Computed values

Within r2SCAN, TaV2C (Cmcm) is found to have a density of 10.39 g/cm³, a mean distance to the nearest neighbour of 2.242 Å, a lattice constant a of 3.077 Å, a lattice constant b of 8.831 Å, a lattice constant c of 6.939 Å and a mean distance from the Ta site to its 15 nearest neighbours of 2.768 Å.
PWO (Cmcm) was studied in PET-MAD-S 1.6 (machine-learned potential) (remark: without LO-TO splitting), where its top optical phonon equals 856 cm-1. Experimentally, PbWO4 (scheelite, I41/a) has a highest zone-centre phonon of 906 cm⁻¹ (300 K, Raman scattering).